Computed values

According to r2SCAN+rVV10, PdGa2S4 [I4/m] has a formation energy of -0.7 eV/atom. At the DFT-r2SCAN level, Sr3La2Al2O9 (strontium lanthanum aluminum oxide) [I4/mmm, #139] shows a net spin moment of 0.0 μ_B/atom. As measured, SrTa2O6 (orthorhombic, Pnma) has a band gap of 4.4 eV. At the DFT-PBE level, SrTa2O6 (strontium tantalum oxide) [C2/c, #15] (no spin) shows a theoretical smallest direct gap of 3.17 eV. According to DFT-r2SCAN, MgCoN (magnesium cobalt nitride) [P42/mmc, #131] has a net spin moment of 0.0 μ_B/atom. As measured, CsCl (Pm-3m) has a band gap of 8.3 eV. At the DD-RSH-CAM with spin-orbit coupling level, alpha-CsCl shows a theoretical band gap of 8.6 eV. According to r2SCAN+U, Sr2FeCrO6 [C2/m] has a net spin moment of 0.4 μ_B/atom. According to DFT-PBE, Lu7Pt2Sb2 [Imm2] has a net spin moment of 0.0 μ_B/atom. According to DFT-r2SCAN, Li4Pd5O12 [C2/c] has a D_calc of 5.52 g cm⁻³ and a cohesive energy of the solid of 3.95 eV/atom. According to DFT-r2SCAN, LiBiP2O7 [C2, #5] has a D_calc of 4.83 g cm⁻³, a formation energy ΔEcp relative to the most competing phases of 47 meV atom⁻¹ and a cohesive energy of the solid of 4.98 eV/atom. According to r2SCAN+rVV10, FeSbO4 [P21/c, #14] has a mean atomic volume of 11 Å^3/atom. At the DFT-PBE level, Pb2TeO5 [C2/c, #15] shows a theoretical smallest direct gap of 2.25 eV. According to DFT-r2SCAN, Li3NbTe4 (lithium niobium telluride) [P-43m, #215] has a formation energy of -0.8 eV/atom. At the DFT-r2SCAN level, Rb3Pt2Sc3S10 (rubidium platinum scandium sulfide) [Cm, #8] shows a formation energy of -1.5 eV/atom. According to r2SCANh, BaNbO2N [Pmc21, #26] has a mean atomic volume of 14 Å^3/atom. At the r2SCAN+rVV10 level, TiFe2C [P4/nmm] shows a largest atomic magnetic moment of 2.82 μB, a μ0M of 1.33 T, an absolute spin polarisation at the Fermi level of 26 % and a ferromagnetic stabilization energy relative to the lowest competing magnetic order of 19 meV per magnetic atom. Experimentally, Fe2TiO5 (Cmcm) has a volume of 11.32 Å³/atom (diffraction) and a formation enthalpy of -1753.5 kJ/mol, or -2.2717 eV/atom (pseudobrookite, 298 K). At the DFT-PBEsol level, Fe2TiO5 [Cmcm] (compare: mixture) shows a GGA-PBEsol atomic volume of 11.12 Å^3/atom, a formation energy calculated with the PBEsol functional of -1.926 eV/atom and a maximum atomic moment m_max at the PBEsol level of 3.39 μB. At the PBEsol against the same mixture level, ScAlN2 (scandium aluminum nitride) [R-3m, #166] (compare: mixture) shows an E(compound) − E(competing-phase mixture) in PBEsol of 136 meV atom⁻¹. According to DFT-r2SCAN, KSnAs [P63mc] has an ε_elec from r2SCAN of 8.75. According to r2SCAN+rVV10, MnZr2NS2 [P-3m1, #164] has a largest atomic magnetic moment of 4.21 μB, a μ0M of 0.59 T, an absolute spin polarisation at the Fermi level of 22 % and a ferromagnetic stabilization energy relative to the lowest competing magnetic order of 7 meV per magnetic atom. According to r2SCAN+U, K2U3O10 [I4/mmm] has a D_calc of 7.08 g cm⁻³ and a formation energy ΔEcp relative to the most competing phases of 133 meV atom⁻¹. At the r2SCAN+rVV10 level, LiMnSb (lithium manganese antimonide) [P4/nmm, #129] shows a largest atomic magnetic moment of 4.11 μB, a μ0M of 0.00 T and a ferromagnetic stabilization energy relative to the lowest competing magnetic order of -330 meV per magnetic atom. At the DFT-r2SCAN level, Tl4Mg3Mn2S7 (thallium magnesium manganese sulfide) [P3m1, #156] shows a largest atomic magnetic moment of 3.91 μB, a μ0M of 0.00 T and a ferromagnetic stabilization energy relative to the lowest competing magnetic order of -367 meV per magnetic atom. According to PBE force theorem, Monte Carlo, LuHfFe4 [F-43m] (transition: Curie) has a magnetic ordering temperature TC (force theorem) of 987 K. According to DFT-r2SCAN, VWSi (vanadium tungsten silicide) [Pnma, #62] has a net spin moment of 0.0 μ_B/atom.